formula, symmetry, case, theory, remark, WF [eV], lab value
PtCu2 (001), Immm, film thickness 11.9 Å, PBE, -, 4.48, -
rock-salt InN, Fm-3m, "(001) surface, 4.6 Å film", PBEsol, -, 4.29, -
L10 AuCu (110), P4/mmm, film thickness 12.1 Å, PBE+D3(BJ), -, 4.86, -
WC-type TaAs (11-20), -, film thickness 10.1 Å, PBEsol, -, 4.30, -
ZrTiNbN3, Imm2, "(010) surface, 8.9 Å film", PBE, -, 2.66, -
MoReS4, Pm, "two-dimensional crystal, 2L", LDA, -, 4.69, -
TaAsCl, R3m, "sheet, 3 layers", PBE, doubtful, 4.90, -
cubic PdSe2 (001), -, film thickness 9.3 Å, LDA, -, 5.20, "PdSe2 (puckered pentagonal layered, Pbca): work function = 4.88 eV (film, 20 layers, Kelvin probe force microscopy)"